Computed values

We ran HSE on pyrite cobalt disulfide and found that its theoretical E_g is 0.00 eV. When it is measured, the band gap is 0 eV (a metal, no gap).